Calculated properties

Calculations on Hf2RhZn (P4/mmm, no. 123) with rMGGAC yield a density of states within about 0.2 eV of the Fermi energy of 0.564 states/eV per atom and an average electron speed at the Fermi level of 4.420 10⁵ m/s.

With optB88-vdW, we obtain for Ta3NbAsBi3 (Cm, no. 8) a density of states within about 0.2 eV of the Fermi energy of 0.349 states/eV per atom.

Calculations on Mo2RhPt (P4/mmm) with r2SCAN yield a density of states within about 0.2 eV of the Fermi energy of 0.655 states/eV per atom and an average electron speed at the Fermi level of 4.986 10⁵ m/s.

With HSE06, we obtain for ZnYSn2 (P4/mmm, no. 123) (remark: doubtful: the k-mesh, or the interpolation on it, may be too coarse) a density of states within about 0.2 eV of the Fermi energy of 0.469 states/eV per atom and an average electron speed at the Fermi level of 6.386 10⁵ m/s.

With HSE06, we obtain for In3SbSe2 (I4/mmm, no. 139) (+0.8% uniaxial strain along [110]) a density of states within about 0.2 eV of the Fermi energy of 0.269 states/eV per atom, a total energy per atom referenced to zero strain of 0.235 meV/atom and a uniaxial normal stress (compression negative) of 0.579 GPa.

With OFR2, we obtain for SrLiZn2Ga (Imm2, no. 44) a density of states within about 0.2 eV of the Fermi energy of 0.528 states/eV per atom.

Calculations on MnCuGa (P6_3/mmc, no. 194) with PBEsol yield a density of states within about 0.2 eV of the Fermi energy of 0.580 states/eV per atom, a spin polarization near EF of -32.46 % and a maximum site-projected spin moment of 2.910 Bohr magnetons.

With r2SCAN, we obtain for NbNi6Si (P-6m2) a density of states within about 0.2 eV of the Fermi energy of 0.386 states/eV per atom.

With LAK, we obtain for Ta2CrCo (Fm-3m, no. 225) (on the lattice of Ta2CrRu) a density of states within about 0.2 eV of the Fermi energy of 0.595 states/eV per atom, an average electron speed at the Fermi level of 2.860 10⁵ m/s, a spin polarization near EF of 66.43 % and a maximum site-projected spin moment of 1.686 Bohr magnetons.

With LDA, we obtain for FeCoNi2 (P4/mmm, no. 123) (-1% biaxial strain in the (001) plane) a density of states within about 0.2 eV of the Fermi energy of 0.806 states/eV per atom, an average electron speed at the Fermi level of 3.159 10⁵ m/s, a spin polarization near EF of -32.45 %, a maximum site-projected spin moment of 2.485 Bohr magnetons, a total energy per atom referenced to zero strain of 2.500 meV/atom and a mean in-plane stress σ∥ (positive = tensile) of -4.029 GPa.

Calculations on Ti2GaGe3 (Amm2) (+2.4% biaxial strain in the (001) plane) with r2SCAN yield a density of states within about 0.2 eV of the Fermi energy of 0.332 states/eV per atom, a total energy per atom referenced to zero strain of 15.96 meV/atom and a mean in-plane stress σ∥ (positive = tensile) of 6.348 GPa.

With HSE12s, we obtain for GaP (P6_3/mmc, no. 194) (at 2 GPa) a density of states within about 0.2 eV of the Fermi energy of 0.261 states/eV per atom and an average electron speed at the Fermi level of 7.572 10⁵ m/s.

Calculations on WCu4 (I4/m, no. 87) with r2SCAN yield a density of states within about 0.2 eV of the Fermi energy of 0.641 states/eV per atom, an intraband plasma frequency ωp (isotropic average) of 3.279 eV, a Drude plasma frequency for light polarized in the basal plane of 3.253 eV, a Drude plasma frequency for light polarized along c of 3.329 eV, a ρ0λ averaged over transport directions of 14.09 10⁻¹⁶ Ω m² and a (ρλ)_ab of 14.34 10⁻¹⁶ Ω m².

Calculations on Mg7Sn (P-6m2, no. 187) with r2SCAN (remark: doubtful: the k-mesh, or the interpolation on it, may be too coarse) yield a density of states within about 0.2 eV of the Fermi energy of 0.455 states/eV per atom.

Calculations on BaPtSi3 (I4mm, no. 107) with r2SCAN yield a density of states within about 0.2 eV of the Fermi energy of 0.328 states/eV per atom, an intraband plasma frequency ωp (isotropic average) of 4.663 eV, a Drude plasma frequency for light polarized in the basal plane of 5.045 eV, a Drude plasma frequency for light polarized along c of 3.787 eV, a ρ0λ averaged over transport directions of 16.71 10⁻¹⁶ Ω m² and a (ρλ)_ab of 14.73 10⁻¹⁶ Ω m².

With r2SCAN, we obtain for FePtAgNi5 (P4/mmm, no. 123) a density of states within about 0.2 eV of the Fermi energy of 0.855 states/eV per atom, a spin polarization near EF of -65.74 % and a maximum site-projected spin moment of 3.183 Bohr magnetons.

Calculations on Ag3Al (I4/mmm) with SCAN yield a density of states within about 0.2 eV of the Fermi energy of 0.300 states/eV per atom and an average electron speed at the Fermi level of 11.91 10⁵ m/s.

With vdW-DF-cx, we obtain for Ni3S (Cmcm, no. 63) a density of states within about 0.2 eV of the Fermi energy of 0.921 states/eV per atom.

With PBEsol, we obtain for SrPd2P2 (I4/mmm) a density of states within about 0.2 eV of the Fermi energy of 0.365 states/eV per atom, an intraband plasma frequency ωp (isotropic average) of 4.979 eV, a Drude plasma frequency for light polarized in the basal plane of 4.438 eV, a Drude plasma frequency for light polarized along c of 5.915 eV, a ρ0λ averaged over transport directions of 13.28 10⁻¹⁶ Ω m² and a (ρλ)_ab of 15.97 10⁻¹⁶ Ω m².

Calculations on AuGeTe4 (C2/m) with rev-vdW-DF2 yield a density of states within about 0.2 eV of the Fermi energy of 0.581 states/eV per atom.

With r2SCAN, we obtain for CaRuCoSi2 (I-4m2) a density of states within about 0.2 eV of the Fermi energy of 0.526 states/eV per atom, an intraband plasma frequency ωp (isotropic average) of 3.880 eV, a Drude plasma frequency for light polarized in the basal plane of 3.599 eV, a Drude plasma frequency for light polarized along c of 4.388 eV, a ρ0λ averaged over transport directions of 13.80 10⁻¹⁶ Ω m² and a (ρλ)_ab of 15.85 10⁻¹⁶ Ω m².

With r2SCAN+rVV10, we obtain for NbVW2 (Cmmm, no. 65) a density of states within about 0.2 eV of the Fermi energy of 0.712 states/eV per atom and an average electron speed at the Fermi level of 5.373 10⁵ m/s.

Calculations on CaNi2Si (Pmmn, no. 59) with r2SCAN+rVV10 yield a density of states within about 0.2 eV of the Fermi energy of 0.405 states/eV per atom.

With HSE06, we obtain for Ta4W2Mo3 (P-3m1, no. 164) a density of states within about 0.2 eV of the Fermi energy of 0.552 states/eV per atom.

With PBEsol, we obtain for CaMg2Pd3 (P4/mmm, no. 123) (on the lattice of CaMg2Ag3) a density of states within about 0.2 eV of the Fermi energy of 0.412 states/eV per atom.

With r2SCAN+SOC, we obtain for Ba2N2H (C2/c, no. 15) (-1% biaxial strain in the (001) plane) a density of states within about 0.2 eV of the Fermi energy of 0.374 states/eV per atom, a total energy per atom referenced to zero strain of 0.563 meV/atom and a mean in-plane stress σ∥ (positive = tensile) of -0.496 GPa.

With TM, we obtain for TaV2SiC4 (P3m1, no. 156) (+1% biaxial strain in the (10-10) plane) a density of states within about 0.2 eV of the Fermi energy of 0.601 states/eV per atom.

With PBEsol, we obtain for Co2TaSi3 (P-4m2) a density of states within about 0.2 eV of the Fermi energy of 0.414 states/eV per atom, a Hill shear modulus of 84.33 GPa, an aggregate Young's modulus Y (VRH) of 221.5 GPa, an elastic stiffness coefficient c11 of 305.8 GPa, an elastic stiffness coefficient c12 of 142.8 GPa and an elastic stiffness coefficient c13 of 140.7 GPa.

Calculations on Ta2NbN3 (Cm, no. 8) with r2SCAN+SOC yield a density of states within about 0.2 eV of the Fermi energy of 0.030 states/eV per atom.

With MS1, we obtain for ErPdSn (P-62m, no. 189) a density of states within about 0.2 eV of the Fermi energy of 1.813 states/eV per atom, a spin polarization near EF of -81.04 % and a maximum site-projected spin moment of 2.800 Bohr magnetons. Measurements on ErPdSn (Pnma) find an ordered moment of 9 μB (for Er, at 1.5 K).

With GAM, we obtain for Pd4Zn2CdSn (P4/mmm, no. 123) a density of states within about 0.2 eV of the Fermi energy of 0.399 states/eV per atom.

With optPBE-vdW, we obtain for 3R-TaS2 (-3% uniaxial strain along [0001]) a density of states within about 0.2 eV of the Fermi energy of 0.817 states/eV per atom, an average electron speed at the Fermi level of 2.471 10⁵ m/s, a total energy per atom referenced to zero strain of 2.913 meV/atom and a uniaxial normal stress (compression negative) of -1.480 GPa.